Simulation summary

Formula  Space group  System  Theory  Remark  Result  measured
TiNbGa2As2  P4mm  on the lattice of TiNbSi2As2  GGA-PBEsol  -  electronic density of states near the Fermi level (within about 0.2 eV) 0.446 states/eV per atom  -
NaNbS3  R-3  -  AM05  -  lowest zone-center optical phonon frequency (negative if imaginary) 56.88 cm⁻¹  -
In4As2NP  Cm  at 1 GPa  GGA-PBEsol  -  lowest zone-center optical phonon frequency (negative if imaginary) 28.95 cm⁻¹  -
β-ZrSi  Cmcm  -  r²SCAN  -  cell length a 3.773 angstrom; b 9.945 angstrom; c 3.756 angstrom; volumetric mass density 5.622 g/cc; average distance from each atom to its closest neighbor 2.591 angstrom  a = 3.752, b = 9.9, c = 3.749 Å (powder, Debye-Scherrer X-ray diffraction, on the paper's own axes); ZrSi (phase not stated): density 5.56 g/cm³ (X-ray)
RbLuTe2  R-3m  -  r²SCAN  -  V/N 36.3 Å3/atom  -
PtPd2Zn  Pmmm  -  HISS  doubtful: it relaxed to a cell whose proportions differ from the given one's by over 8%  computed energy gap 0.00 eV  -
Ta2WRu  F-43m  -  TPSS  -  electronic density of states near the Fermi level (within about 0.2 eV) 0.655 states/eV per atom; ⟨v_F⟩ 3.353 10⁵ m/s  -
Tl3In2Cl2Br3  Cm  -1.2% biaxial strain in the (001) plane  r²SCAN  without LO-TO splitting  highest Γ-point phonon frequency 127 cm⁻¹  -
Al2InP3  P6322  -2.4% biaxial strain in the (10-10) plane  r2SCAN+rVV10  -  electronic density of states near the Fermi level (within about 0.4 eV) 0.242 states/eV per atom; strain-induced change in total energy 11.61 meV atom⁻¹; average in-plane stress (tensile positive) -4.604 GPa  -
Ca2SnGeSe4  P2/m  -  GGA-PBEsol  doubtful  average electronic part of the relative permittivity 10.47; direction-averaged n(0) 3.236  -
Sr6SiO8  Fm-3m  -  r²SCAN  -  volumetric mass density 4.613 g/cc; average distance from each atom to its closest neighbor 2.211 angstrom; cell length a 9.938 angstrom; ⟨d_NN⟩ (Si site, 6-fold coordination) 1.898 angstrom  -
HgCd3SeTe3  R3m  -  CAM-B3LYP  -  computed minimum direct band gap 2.733 eV  -
SiN2  Pa-3  +2% uniaxial strain along [111], other dimensions held  r2SCAN+D3(BJ)  -  lowest zone-center optical phonon frequency (negative if imaginary) 414.7 cm⁻¹; average electronic part of the relative permittivity 5.238; direction-averaged n(0) 2.289; double refraction (n_e − n_o) 0.026  -
HfTiZrNi4Sb4  I-4  -  r2SCAN+rVV10  -  heat of formation -0.67 eV/atom  -
MgAg2SiSe4  I-4  -  HSE  -  electron effective mass 0.17 m₀  -
Zn4S2SeTe  P4mm  -  SCAN  -  electronic density of states near the Fermi level (within about 0.2 eV) 0.105 states/eV per atom  -